Calculations on ZnCr2Se4 (Fd-3m) with HSE06+D3 (remark: D3 may have made this false) yield a volume per atom of 20.0 Å^3/atom.

Calculations on trigonal Se with r2SCAN+rVV10 yield a volume per atom of 26.8 Å^3/atom. When it is measured, the volume is 26.10 Å³/atom (diffraction).

Calculations on CsCl-type ZrCo with RPBE yield a volume per atom of 16.8 Å^3/atom. As measured, it has a volume of 16.09 Å³/atom (diffraction).

With r2SCAN+D4, we obtain for monoclinic Ba$_2$GaSe$_4$ (#14) a volume per atom of 30.6 Å^3/atom.

With revPBE+D3, we obtain for Ti2SnC MAX phase (P63/mmc) a formation enthalpy of -0.80 eV per atom.

Calculations on HgTe (F-43m) with r2SCAN+rVV10 (remark: without LO-TO splitting) yield a highest phonon wavenumber at q = 0 (without LO–TO splitting) of 106 cm⁻¹. Experimentally, HgTe (zinc blende, F-43m) has a highest zone-centre phonon of 116 cm⁻¹ (film, 1.5 K, resonant Raman scattering).

With revTPSS, we obtain for monoclinic Na$_2$In$_2$GeS$_6$ (#9) a formation enthalpy of -0.79 eV per atom.

With BLYP, we obtain for rock-salt YSb (#225) a lattice constant a of 6.309 angstrom. Experimentally, YSb (Fm-3m) has a = 6.163 Å (rock salt, powder XRD refinement).

Calculations on hexagonal Bi$_3$(TeO$_6$)(BO$_3$) (#173) with rev-vdW-DF2 yield a volume per atom of 14.1 Å^3/atom. Experiment gives Bi3(TeO6)(BO3) (P63) a volume of 13.97 Å³/atom (293 K, diffraction).

Calculations on tetragonal Hf$_3$Si$_2$ (#127) with r2SCAN yield a volume per atom of 18.0 Å^3/atom.

With r2SCAN+D4, we obtain for α-Ti$_3$SiC$_2$ a volume per atom of 11.9 Å^3/atom. Measurements on it find a volume of 11.89 Å³/atom (diffraction).

Calculations on LaPd2As2 (I4/mmm) with PBEsol yield a longitudinal velocity of sound of 4.47 km s⁻¹, a transverse sound speed c$_T$ of 2.21 km s⁻¹ and a Debye temperature of 276 K. In the lab, LaPd2As2 (I4/mmm) shows a Debye temperature of 261 K (ThCr2Si2 type, collapsed tetragonal, calorimetric).

Calculations on Magnéli phase V5O9 (P-1) with r2SCANh yield a theoretical bandgap of 0.86 eV. Measurements on it find a band gap of 0.2 eV.

Calculations on BiMn2O5 (Pbam) with vdW-DF2 yield a second-order elastic constant C$_{33}$ of 242 GPa, a second-order elastic constant C$_{44}$ of 68.4 GPa and a second-order elastic constant C$_{66}$ of 62.3 GPa.

Calculations on ilmenite CoTiO$_3$ (on the r2SCAN+U structure) with r2SCAN+U with independent particles and HSE06's gap, at long wavelengths yield an optical refractive index of 2.28 and a birefringence δ of 0.133.

With revPBE, we obtain for orthorhombic CsDyZnTe$_3$ (#63) a lattice constant a of 4.494 angstrom, a b of 17.832 angstrom and a lattice parameter c of 11.880 angstrom. Experiment gives it a = 4.384, b = 16.709, c = 11.619 Å (153 K, diffraction, on the paper's own axes).

With HSE06+D3, we obtain for Pb5Ge3O11 (P3) a B$_0$ of 39 GPa. In the lab, it shows a bulk modulus of 39.44 GPa (trigonal, single crystal, 298 K, Hill average of single-crystal constants, adiabatic, resonance).

With optB88-vdW, we obtain for fluorite-type LaH2 (Fm-3m) a lattice constant a of 5.650 angstrom. Experiment gives LaH2 (Fm-3m) a = 5.669 Å (fcc).

Calculations on vacancy-ordered double perovskite Rb$_2$TeBr$_6$ (#225) with r2SCANh yield a volume per atom of 35.6 Å^3/atom.

Calculations on alpha-GaF$_3$ (on the r2SCAN structure) with B3LYP yield a theoretical minimum direct band gap of 7.91 eV. As measured, it has a band gap of 9.8 eV.

With HSEsol, we obtain for A15 Ti$_3$Ir (#223) a volume per atom of 15.2 Å^3/atom. In the lab, it shows a volume of 15.64 Å³/atom (diffraction).

With PBEsol, we obtain for monoclinic Ca$_4$GdO(BO$_3$)$_3$ (#8) a site-resolved spin magnetic moment of Gd of 6.76 Bohr magnetons.

With PBE, we obtain for black orthorhombic CsPbI$_3$ a formation enthalpy of -1.04 eV per atom. Experiment gives it a formation enthalpy of -538.9 kJ/mol (solution calorimetry in DMSO).

Calculations on orthorhombic LaRh (#63) with vdW-DF-cx yield a formation enthalpy of -0.69 eV per atom. Experimentally, LaRh (Cmcm) has a formation enthalpy of -113 kJ/mol (298 K, high temperature calorimetry).